DFT results

Within PET-OMat-S (machine-learned potential), PbTiN2 [R-3m] is found to have an average volume per atom of 13.3 Å3/atom.

Li3CuO3 [P42/mnm] was studied in DFT-PBE, where its average volume per atom equals 9.9 Å3/atom.

rhombohedral TiBiMn2O6 [#146] was studied in DFT-PBEsol, where its average volume per atom equals 11.5 Å3/atom.

tetragonal Cu2As [#129] was studied in PET-OMat-S (machine-learned potential), where its average volume per atom equals 14.3 Å3/atom. As measured, Cu2As (P4/nmm) has a volume of 14.21 Å³/atom (diffraction).

hexagonal YGa2 [#191] was studied in rSCAN, where its average volume per atom equals 20.8 Å3/atom. Measurements on YGa2 (P6/mmm) find a volume of 21.10 Å³/atom (diffraction).

NbP [P63/mmc] was studied in DFT-PBE, where its average volume per atom equals 16.3 Å3/atom.

Within DFT-PBE, matlockite-type SrFBr [#129] (uniaxial strain ε = -2% along [110]) is found to have an average volume per atom of 22.7 Å3/atom.

tetragonal NbRuCo2 [#123] was studied in PET-OMat-S (machine-learned potential), where its average volume per atom equals 13.0 Å3/atom.

Within PET-OMAD-S (machine-learned potential), orthorhombic TaSiC2 [#25] is found to have an average volume per atom of 11.4 Å3/atom.

Within DFT (r2SCAN), orthorhombic YSc2In2N5 [#44] (under biaxial strain of +2% in the (001) plane) is found to have an average volume per atom of 12.9 Å3/atom.

Within PBE+U, KV3F10 [P63mc] is found to have an average volume per atom of 16.6 Å3/atom.

Within PET-OMat-S (machine-learned potential), rhombohedral Ru6GeAs [#166] is found to have an average volume per atom of 14.3 Å3/atom.

hexagonal InVP2I2 [#187] (under biaxial strain of +1% in the (0001) plane) was studied in PBE+D3(BJ), where its average volume per atom equals 25.6 Å3/atom.

tetragonal Ca3H2I4 [#139] (6 GPa) was studied in DFT (r2SCAN), where its average volume per atom equals 30.7 Å3/atom.

Within PET-OMat-S (machine-learned potential), pyrite-type RuS2 [Pa-3] is found to have an average volume per atom of 15.0 Å3/atom. In experiments on it, the volume is 14.72 Å³/atom (diffraction).

Within DFT-PBEsol, monoclinic IrPtGeSi [#6] is found to have an average volume per atom of 15.3 Å3/atom.

rhombohedral Zr2FePt3 [#166] was studied in DFT-PBEsol, where its average volume per atom equals 16.4 Å3/atom.

Within PET-OMat-S (machine-learned potential), In3GaN4 [P-43m] is found to have an average volume per atom of 14.9 Å3/atom.

CsGa7 [R-3m] (-1.5% uniaxial strain along [1-100]) was studied in DFT-PBEsol, where its average volume per atom equals 22.8 Å3/atom. As measured, unstrained CsGa7 (R-3m) has a volume of 22.97 Å³/atom (diffraction).

alpha-ZrNBr was studied in rVV10, where its average volume per atom equals 21.8 Å3/atom. Experimentally, it has a volume of 21.37 Å³/atom (diffraction).

Within DFT-PBEsol, InBAlN3 [P3m1] is found to have an average volume per atom of 10.5 Å3/atom.

MnFe3Ni4 [I4/mmm] was studied in MACE-MPA-0 (machine-learned potential), where its average volume per atom equals 11.4 Å3/atom.

Within DFT (r2SCAN), tetragonal Pb2NbSnO6 [#99] is found to have an average volume per atom of 14.5 Å3/atom.

Within DFT-PBEsol, orthorhombic MgSc2V2Cd [#65] (under biaxial strain of +2.4% in the (001) plane) is found to have an average volume per atom of 19.0 Å3/atom.

Within DFT (r2SCAN), trigonal HgZn3Se4 [#156] is found to have an average volume per atom of 24.3 Å3/atom.

Within DFT (r2SCAN), orthorhombic TiGeSi2O8 [#71] (under biaxial strain of -1% in the (100) plane) is found to have an average volume per atom of 8.7 Å3/atom.

Zr2N2O [P21/m] was studied in DFT-PBE, where its average volume per atom equals 12.9 Å3/atom.

Within DFT-PBEsol, orthorhombic SnSiO4 [#31] is found to have an average volume per atom of 9.9 Å3/atom.

Re2SSe3 [P3m1] was studied in PBE+D3(BJ), where its average volume per atom equals 18.4 Å3/atom.

Al4HfZrC5 [R3m] (at 6 GPa) was studied in PET-OMAD-S (machine-learned potential), where its average volume per atom equals 11.4 Å3/atom.

monoclinic La2TlCoO6 [#14] was studied in PBE+U, where its average volume per atom equals 14.0 Å3/atom.

orthorhombic TmFe6Al6 [#71] was studied in DFT-PBE, where its average volume per atom equals 14.0 Å3/atom.